{"compound": "Rh7Pt5", "space_group": "C2/m", "method": "WC", "mean density of states in a window of roughly ±0.4 eV centred on EF [states/eV per atom]": 1.545}
{"compound": "LaScTiIr2", "space_group": "I-4m2", "system": "(100) surface, 6.4 Å film", "method": "r2SCAN", "electron work function [eV]": 3.5}
{"compound": "TiGa2F8", "space_group": "C2/m", "system": "germanium at the gallium position, on 1 of 6 sublattice sites", "method": "r2SCAN", "substitution energy [eV]": 1.6}
{"compound": "ordered Mg0.5Hg0.5SiP2", "space_group": "I-4", "system": "silver at the magnesium position, on 1 of 8 sublattice sites", "method": "HSE12s", "calculated widest gap in the density of states around EF [eV]": 1.488, "cell spin magnetic moment [μB]": 1, "maximum spin magnetic moment on a single atom [μB]": 0.126}
{"compound": "HfMoGa6", "space_group": "P4/mmm", "system": "tantalum at the hafnium position, on 1 of 4 sublattice sites", "method": "BEEF-vdW", "remark": "doubtful: it includes the strain energy of another functional's geometry", "substitution energy [eV]": 0.9}
{"compound": "L12 Pt3Sn", "space_group": "Pm-3m", "system": "Lu substituting for Sn, 1 in 8", "method": "rVV10", "remark": "doubtful: it includes the strain energy of another functional's geometry", "substitution energy [eV]": -2.8}
{"compound": "PdSi3P4", "space_group": "I-42m", "system": "bismuth at the silicon position (site 2 of 2), on 1 of 12 sublattice sites", "method": "MACE-MPA-0+D3(BJ) (machine-learned potential)", "substitution energy [eV]": 1.4}
{"compound": "Pt5PbSi", "space_group": "P4/mmm", "system": "neutral Pt-on-Si antisite, 28-atom cell, from the pure elements", "method": "HSE06", "remark": "doubtful: it includes the strain energy of another functional's geometry", "E_f [eV]": 4.6}
{"compound": "Fe3PtNi2(110) slab", "space_group": "P4/mmm", "system": "7.3 Å slab", "method": "r2SCAN", "magnetic moment per atom [Bohr magnetons per atom]": 1.8}
{"compound": "AlSb", "system": "molybdenum at the aluminum position, on 1 of 16 sublattice sites", "method": "r2SCAN", "cell spin magnetic moment [μB]": 1, "maximum spin magnetic moment on a single atom [μB]": 0.916}
{"compound": "bismuthinite (Bi2S3)", "space_group": "Pnma", "method": "HSE06+D3", "unit-cell parameter a [Å]": 11.42, "unit-cell parameter b [Å]": 3.965, "c-axis length [Å]": 11.08, "crystallographic density Dx [g/cm³]": 6.803, "mean nearest-neighbor separation [Å]": 2.628, "average distance from S to its 3 nearest neighbors [Å]": 2.770, "measured": "a = 11.316, b = 3.971, c = 11.178 Å (diffraction, on the paper's own axes), density = 6.808 g/cm³ (bismuthinite, 299 K, X-ray cell volume)"}
{"compound": "Sc5GeTe4", "space_group": "I4/m", "system": "(100) surface, 9.1 Å film", "method": "r2SCAN+D3(BJ)-ATM+SOC", "electron work function [eV]": 3.3}
{"compound": "Sc5Co4Sn(110) slab", "space_group": "P4/mmm", "system": "6.5 Å slab", "method": "HSE12s", "remark": "doubtful", "magnetic moment per atom [Bohr magnetons per atom]": 0.2}
{"compound": "CsHf2Br9", "space_group": "P2/c", "system": "chlorine at the bromine position (site 1 of 5), 5.56% Cl-doped", "method": "HSE06", "unit-cell parameter a [Å]": 10.60, "unit-cell parameter b [Å]": 7.238, "c-axis length [Å]": 13.54, "avg. dopant–NN distance (2 neighbors) [Å]": 2.570, "relative change in volume per atom [%]": -0.719}
{"compound": "HgAl2Po4", "space_group": "I-4", "system": "neutral missing mercury atom, cell size N_atoms = 35", "method": "r2SCAN", "average outward displacement of the defect's nearest neighbors [Å]": -0.371, "maximum atomic displacement in the host lattice [Å]": 0.400}
{"compound": "BaFe2B2O7", "space_group": "R32", "system": "Ru substituting for Fe, 1 in 6", "method": "r2SCAN", "remark": "not the ground state", "cell spin magnetic moment [μB]": 24, "maximum spin magnetic moment on a single atom [μB]": 4.087}
{"compound": "Ta5W3(110) slab", "space_group": "P4/mmm", "system": "6.8 Å slab", "method": "optB88-vdW", "remark": "doubtful", "mean density of states in a window of roughly ±0.2 eV centred on EF [states/eV per atom]": 0.872}
{"compound": "InSb", "space_group": "P3m1", "method": "PBEsol+D3(BJ)", "calculated HOMO-LUMO gap [eV]": 0.000}
{"compound": "CaNi3O4", "space_group": "Pm-3n", "system": "phosphorus at the oxygen position, on 1 of 16 sublattice sites", "method": "HISS", "cell spin magnetic moment [μB]": 1, "maximum spin magnetic moment on a single atom [μB]": 0.398}
{"compound": "RbNa2AuO2", "space_group": "Pnnm", "system": "(010) surface, 10.1 Å film", "method": "HSE06", "EA [eV]": 0.8}
{"compound": "Sc2Pd3Al(10-10) slab", "space_group": "P-3m1", "system": "7.8 Å slab", "method": "HSEsol", "calculated band-gap energy [eV]": 0.0}
{"compound": "Pd5Ag2Au", "space_group": "Cmmm", "method": "PET-MAD-S 1.6 (machine-learned potential)", "polycrystalline transverse sound velocity [km s⁻¹]": 1.838, "Debye temperature from elastic constants [K]": 245.7}
{"compound": "ordered Cs0.5Rb0.5Au(010) slab", "space_group": "Amm2", "system": "12.3 Å slab", "method": "PBEsol", "surface energy [J/m^2]": 0.3}
{"compound": "CoMgIn3", "space_group": "Pm-3m", "method": "r2SCAN", "crystallographic density Dx [g/cm³]": 5.992, "mean nearest-neighbor separation [Å]": 2.660, "unit-cell parameter a [Å]": 4.912, "average distance from In to its 2 nearest neighbors [Å]": 2.456, "average distance from Mg to its 2 nearest neighbors [Å]": 3.473}